DFT results

crystal  space group  system  functional  remark  result  measured
Sc5SbTe4  #87  -  PBEsol  -  DOS within ~0.2 eV of EF 0.644 states/eV per atom; arithmetic mean of the Voigt and Reuss shear moduli 32.93 GPa; Young's modulus E in the Hill approximation 85.48 GPa; C11 148.4 GPa; C12 40.52 GPa; C13 21.23 GPa  -
SnAg4Sb  #123  -  MS1  doubtful: it includes the strain energy of another functional's geometry  E_form 0.02 eV atom⁻¹  -
MgC2  P42/mnm  Bi substituting for Mg, 1 in 16  HSE06  -  theoretical maximum gap around the Fermi energy 2.621 eV; theoretical occupied-unoccupied gap 0.000 eV  -
ScZrS  P4/nmm  (100) surface, 5.4 Å film  AM05  -  vacuum work function 2.86 eV  -
AlAgSe2  #115  Cd_Ag center, site fraction 1/8  PBEsol  -  theoretical maximum gap around the Fermi energy 0.517 eV; theoretical occupied-unoccupied gap 0.000 eV  undoped AlAgSe2 (I-42d): band gap 2.5 eV
beta-MgMoO4  C2/m  Zr substituting for Mo (site 1 of 2), 1 in 4  r²SCAN  -  total magnetization of the cell 2 μB; highest spin moment of any atom 0.707 μB  -
NiBi3  Pnma  (010) surface, 10.2 Å film  HSE06  -  theoretical electronic band gap 0.00 eV  bulk NiBi3 (orthorhombic, Pnma): band gap 0 eV (a metal, no gap)
BiBa4I5(100) slab  #71  5.2 Å thick layer  r²SCAN  -  EA 1.99 eV  -